Computed values

According to PW91, HfZrO₄ [P4̄m2] (remark: without LO-TO splitting) has a highest optical phonon frequency at Γ of 654 cm^-1.

At the optB86b-vdW level, cubic VC (remark: without LO-TO splitting) shows a highest optical phonon frequency at Γ of 556 cm^-1.

According to PET-OMat-S (machine-learned potential), InGa3Al2N6 [P-4m2] (-1.5% biaxial strain in the (110) plane) (remark: without LO-TO splitting) has a highest optical phonon frequency at Γ of 760 cm^-1.

At the SevenNet-l3i5 (machine-learned potential) level, GeSnO₄ [Cmmm] (+3% strain along [010], no Poisson relaxation) (remark: without LO-TO splitting) shows a highest optical phonon frequency at Γ of 716 cm^-1.

At the PET-OMAD-S (machine-learned potential) level, Sc2Cd2CP2 [P-6m2] (remark: without LO-TO splitting) shows a highest optical phonon frequency at Γ of 611 cm^-1.

At the r²SCAN level, anti-Ruddlesden-Popper Ca₄Sb₂O (biaxially strained by -3% in the (001) plane) (remark: without LO-TO splitting) shows a highest optical phonon frequency at Γ of 420 cm^-1.

At the LDA level, wurtzite InN (uniaxial strain ∥ [11̄00]: -0.75%) (remark: without LO-TO splitting) shows a highest optical phonon frequency at Γ of 584 cm^-1. Measurements on InN (F-43m) find a highest zone-centre phonon of 457 cm⁻¹ (film, Raman scattering).

At the CHGNet 0.3.0 (machine-learned potential) level, V₂PrLaO₆ [P4/mmm] (remark: without LO-TO splitting) shows a highest optical phonon frequency at Γ of 533 cm^-1.